Computed values

Task: estimate the r2SCAN meta-GGA result for rhombohedral CaAl2Sb2O7 (#155).
Answer: shear modulus 29 GPa and modulus of elasticity in tension 77 GPa

Task: estimate the r2SCAN meta-GGA result for GdNi2Ga (Pmma).
Answer: shear modulus 49 GPa and modulus of elasticity in tension 127 GPa

Q: What does r2SCAN meta-GGA give for tetragonal VNi15Sn4 (#123)?
A: The shear modulus is 93 GPa and the modulus of elasticity in tension is 241 GPa.

Task: estimate the r2SCAN meta-GGA result for wurtzite GaP (P63mc).
Answer: shear modulus 57 GPa and modulus of elasticity in tension 141 GPa
As measured, GaP (F-43m) has a shear modulus of 55.3 GPa (isotropic average of measured elastic constants) and a Young's modulus of 142 GPa.

Task: estimate the r2SCAN+U result for karrooite (MgTi2O5) (Cmcm).
Answer: shear modulus 80 GPa and modulus of elasticity in tension 208 GPa
In the lab, it shows a Young's modulus of 250 GPa (298 K).

Q: What does r2SCAN meta-GGA give for orthorhombic Ti3CS (#63)?
A: The shear modulus is 109 GPa and the modulus of elasticity in tension is 270 GPa.

Task: estimate the r2SCAN meta-GGA result for hexagonal ScHBr2 (#194).
Answer: shear modulus 14 GPa and modulus of elasticity in tension 35 GPa

Task: estimate the r2SCAN meta-GGA result for tetragonal DyAg2Al2 (#129).
Answer: shear modulus 31 GPa and modulus of elasticity in tension 83 GPa

Task: estimate the r2SCAN+rVV10 result for orthorhombic LiSrSb (#62).
Answer: shear modulus 29 GPa and modulus of elasticity in tension 70 GPa

Q: What does r2SCAN meta-GGA give for orthorhombic ZrNiSb (#62)?
A: The shear modulus is 59 GPa and the modulus of elasticity in tension is 156 GPa.

Q: What does r2SCAN meta-GGA give for orthorhombic Pd4InSi (#62)?
A: The shear modulus is 37 GPa and the modulus of elasticity in tension is 103 GPa.

Task: estimate the r2SCAN meta-GGA result for tetragonal Sr2Zn3As2O2 (#139).
Answer: shear modulus 47 GPa and modulus of elasticity in tension 116 GPa

Task: estimate the r2SCAN+U+rVV10 result for Ti2SnO6 (Pbcn).
Answer: shear modulus 100 GPa and modulus of elasticity in tension 260 GPa

Q: What does r2SCAN+rVV10 give for tetragonal BaS3 (barium trisulfide) (#113)?
A: The shear modulus is 26 GPa and the modulus of elasticity in tension is 65 GPa.

Task: estimate the r2SCAN+U result for orthorhombic ZnV3O7 (#62).
Answer: shear modulus 38 GPa and modulus of elasticity in tension 98 GPa

Q: What does r2SCAN+U give for cubic BiCu7O12 (#204)?
A: The shear modulus is 95 GPa and the modulus of elasticity in tension is 245 GPa.

Task: estimate the r2SCAN meta-GGA result for CrB-type NdGa (no spin).
Answer: shear modulus 28.9 GPa and modulus of elasticity in tension 74.4 GPa

Task: estimate the r2SCAN+rVV10 result for chalcopyrite zinc silicon diarsenide (#122).
Answer: shear modulus 49 GPa and modulus of elasticity in tension 121 GPa

Task: estimate the r2SCAN+U result for rhombohedral AlVO3 (#161).
Answer: shear modulus 102 GPa and modulus of elasticity in tension 267 GPa

Task: estimate the r2SCAN meta-GGA result for triclinic Cu3Nb2O8 (#2).
Answer: shear modulus 54 GPa and modulus of elasticity in tension 140 GPa

Q: What does r2SCAN+rVV10 give for monoclinic Bi2AsS2 (#12)?
A: The shear modulus is 23 GPa and the modulus of elasticity in tension is 57 GPa.

Task: estimate the r2SCAN meta-GGA result for triclinic Mg8V5O16 (#1).
Answer: shear modulus 90 GPa and modulus of elasticity in tension 228 GPa

Task: estimate the r2SCAN meta-GGA result for argyrodite Li6O(PO4)Cl.
Answer: shear modulus 29 GPa and modulus of elasticity in tension 76 GPa

Q: What does r2SCAN+U give for triclinic TiV15O24 (#1)?
A: The shear modulus is 92 GPa and the modulus of elasticity in tension is 243 GPa.